Calculated properties

WSiGe (P3212) by DFT (PBEsol) → shear modulus (Hill average) 130.3 GPa, Young's modulus (Hill average) 324.2 GPa, elastic constant C11 379.6 GPa, elastic constant C12 86.05 GPa, elastic constant C13 143.6 GPa, elastic constant C33 404.0 GPa
InGaAlN3 (P3m1) by DFT (PBE) → shear modulus (Hill average) 81.32 GPa, Young's modulus (Hill average) 207.7 GPa, elastic constant C11 282.1 GPa, elastic constant C12 94.07 GPa, elastic constant C13 76.59 GPa
wurtzite GaSb (P63mc), lattice fixed to that of AlSb by DFT (PBE) (remark: doubtful) → shear modulus (Hill average) 25.65 GPa, Young's modulus (Hill average) 64.48 GPa, elastic constant C11 79.65 GPa, elastic constant C12 33.21 GPa, elastic constant C13 18.19 GPa, elastic constant C33 99.81 GPa [observed: unstrained GaSb (F-43m): shear modulus = 34.2 GPa (isotropic average of measured elastic constants); unstrained GaSb (cubic, F-43m): Young's modulus = 76 GPa (298 K)]
GeSSe (P3m1) by PBE+D3(BJ) → shear modulus (Hill average) 21.07 GPa, Young's modulus (Hill average) 53.48 GPa, elastic constant C12 43.94 GPa, elastic constant C13 17.02 GPa, elastic constant C33 32.23 GPa, elastic constant C44 10.94 GPa